DFT results

α-MgH2 by an optimally tuned hybrid => calculated band gap E_g 6.31 eV
β-CuI [P-3m1] by HSE06+D3 => volume 25.3 Å³ per atom; vs experimental value: CuI (F-43m): volume 29.08 Å³/atom (diffraction)
Be3MnSe4 [I-42m] by r2SCAN meta-GGA => shear modulus G 38 GPa, E 97 GPa
HgCd3Sb3As2P3 [P1] by HSE06 hybrid DFT => calculated band gap E_g 0.52 eV
ZnTiMoO6 [R3] by r2SCANh (remark: without LO-TO splitting) => highest optical phonon frequency at Γ 833 1/cm
Nb5BeSi2 [I4/mcm] by DFT (PBEsol) => bulk modulus K 198 GPa
Th2CF2 [P-3m1], spin-orbit: if heavy by the bands' velocities (r2SCAN, with PBEsol's spin-orbit correction) => plasma energy ħω_p calculated with r2SCAN, including any SOC shift 3.36 eV
FeNiB2 [Pmc2_1] by r2SCAN meta-GGA => shear modulus G 151 GPa, E 378 GPa